First-principles data

| Crystal | Symmetry | Case | Functional | Volume [Å³ per atom] | observed |
|---|---|---|---|---|---|
| orthorhombic TiF$_2$ | Pnma | - | DFT (r2SCAN) | 13.9 | TiF2 (Fm-3m): volume 11.42 Å³/atom (diffraction) |
| triclinic GdCuGe$_{24}$Si$_{32}$P$_5$H | P1 | - | DFT (r2SCAN) | 20.8 | - |
| orthorhombic Ni$_2$CuAl | Pmma | - | DFT (r2SCAN) | 11.2 | - |
| La2WO6 | P212121 | - | r²SCAN+U | 15.4 | La2WO6 (Pmn21): volume 15.04 Å³/atom (298 K, diffraction) |
| hexagonal LiBC | P-6m2 | - | r²SCAN+rVV10 | 7.6 | - |
| orthorhombic Zn$_2$I$_3$Br | Cmc2$_1$ | - | hybrid DFT (HSE06) | 40.5 | - |
| LiCu2BeAlTe4 | Pnma | - | DFT (r2SCAN) | 24.0 | - |
| monoclinic ZnInGaP$_4$H$_4$ | Pc | - | hybrid DFT (HSE06) | 18.1 | - |
| Fe2MoN3 | P63/mmc | - | DFT (r2SCAN) | 9.6 | - |
| hexagonal NaTh$_2$N$_3$ | P6$_3$/mmc | - | DFT (r2SCAN) | 17.8 | - |
| orthorhombic Cu$_3$MoAsSe$_3$ | Imm2 | - | DFT (r2SCAN) | 21.8 | - |
| CdUO4 | Cmmm | - | DFT (r2SCAN) | 14.2 | volume 14.09 Å³/atom (diffraction) |
| monoclinic Al$_2$Te$_3$ | Cc | - | r²SCAN+rVV10 | 32.0 | - |
| orthorhombic Ti$_5$N$_6$ | Cmme | - | DFT (PBEsol) | 9.9 | - |
| tetragonal Fe$_5$Te$_4$ | I4/m | - | DFT (r2SCAN) | 20.2 | - |
| orthorhombic PdBi$_3$ | Ccce | spin polarisation off | DFT (r2SCAN) | 27.6 | - |
| LaTh3CN3 | Pm-3m | - | HSEsol | 17.6 | - |
| orthorhombic In$_2$HfO$_3$ | Pnma | - | r²SCAN+rVV10 | 19.4 | - |
| Li3PaSe4 | P2/c | - | DFT (r2SCAN) | 22.2 | - |
| hexagonal Pt$_5$Si$_9$ | P6$_3$/mmc | - | DFT (r2SCAN) | 16.0 | - |
| orthorhombic In$_4$Al$_4$SbAs$_7$ | P222$_1$ | - | r²SCAN+rVV10 | 26.0 | - |
| Ag15CuGa8B8O32 | C2 | - | r²SCANh | 11.1 | - |
| KB4C2N3 | Amm2 | - | DFT (r2SCAN) | 13.6 | - |
| tetragonal Th$_2$Te$_3$ | I4/mmm | - | rev-vdW-DF2 | 30.0 | - |